{"compound": "AuCu2Sn", "space_group": "P-6m2", "method": "PET-OMat-S (machine-learned potential)", "lowest ω_opt(Γ) (< 0 if imaginary) [cm-1]": 83.78}
{"compound": "WReS4", "space_group": "P-6m2", "system": "on the lattice of WReSe4", "method": "DFT (r2SCAN)", "density of states within about 0.2 eV of the Fermi energy [states/eV per atom]": 0.392}
{"compound": "trigonal TiSiC₂", "space_group": "P3m1, no. 156", "method": "PET-OMAD-S+D3(BJ) (machine-learned potential)", "formation energy from the elements [eV/atom]": -0.09}
{"compound": "hexagonal RuScP", "space_group": "P-62m, no. 189", "system": "(0001) in-plane biaxial strain of +2%", "method": "PET-OMAD-S (machine-learned potential)", "strain energy per atom [meV atom⁻¹]": 11.60, "mean biaxial stress (tension positive) [GPa]": 6.280}
{"compound": "monoclinic MnMgOS", "space_group": "Cm, no. 8", "system": "under uniaxial strain of +3.6% in the [100] direction", "method": "CHGNet 0.3.0 (machine-learned potential)", "strain energy per atom [meV atom⁻¹]": 3.308, "uniaxial stress (tension positive) [GPa]": 2.068}
{"compound": "cubic BaTiO3", "space_group": "Pm-3m", "system": "+0.5% uniaxial strain along [110]", "method": "DFT (PBEsol)", "remark": "doubtful", "orientationally averaged effective hole mass (harmonic average) [mₑ]": 1.100}
{"compound": "tetragonal LaMgKN₂", "space_group": "P-4m2, no. 115", "system": "3 GPa", "method": "DFT (PBEsol)", "average volume per atom [Å³/atom]": 21.8}
{"compound": "GeSiS4", "space_group": "I-4", "method": "DFT (PBE)", "average volume per atom [Å³/atom]": 24.3}
{"compound": "monoclinic ordered Ta₀.₅Nb₀.₅N", "space_group": "C2/m, no. 12", "system": "(001)-plane biaxial strain: +3%, cell clamped out of plane", "method": "DFT-LDA", "calculated energy band gap [eV]": 0.00}
{"compound": "alpha-MnTe", "measured": "ordered moment = 4.62 μB (single crystal, for Mn, 2 K, single-crystal neutron diffraction)", "method": "DFT-LDA", "mean Fermi speed [10⁵ m/s]": 2.989, "highest spin magnetic moment among all atomic sites [Bohr magnetons]": 3.765}
{"compound": "rhombohedral Cu₅Ir", "space_group": "R-3m, no. 166", "method": "optB86b-vdW", "density of states within about 0.2 eV of the Fermi energy [states/eV per atom]": 0.596}
{"compound": "tetragonal NbHfC₂", "space_group": "P4/mmm, no. 123", "system": "(001) in-plane biaxial strain of +4.5%", "method": "PET-OMat-S (machine-learned potential)", "remark": "without LO-TO splitting", "highest Γ-point phonon frequency [cm-1]": 622}
{"compound": "rhombohedral InSe", "system": "under uniaxial strain of +3% in the [0001] direction", "measured": "unstrained InSe (layered bulk crystal, polytype not specified, R3m): band gap = 1.35 eV (optical transmission)", "method": "PBE+D3(BJ)", "calculated energy band gap [eV]": 0.50}
{"compound": "tetragonal Ru₂GdGe₂", "space_group": "I4/mmm, no. 139", "system": "(001) in-plane biaxial strain of +0.5%", "method": "SevenNet-0 (machine-learned potential)", "average volume per atom [Å³/atom]": 18.4}
{"compound": "rhombohedral InScO₃", "space_group": "R3c, no. 161", "method": "DFT (PBE)", "lowest ω_opt(Γ) (< 0 if imaginary) [cm-1]": 132.3}
{"compound": "hexagonal YMg₄Ca", "space_group": "P-6m2, no. 187", "system": "(0001) in-plane biaxial strain of -1.6%", "method": "PET-OMat-S (machine-learned potential)", "average volume per atom [Å³/atom]": 26.4}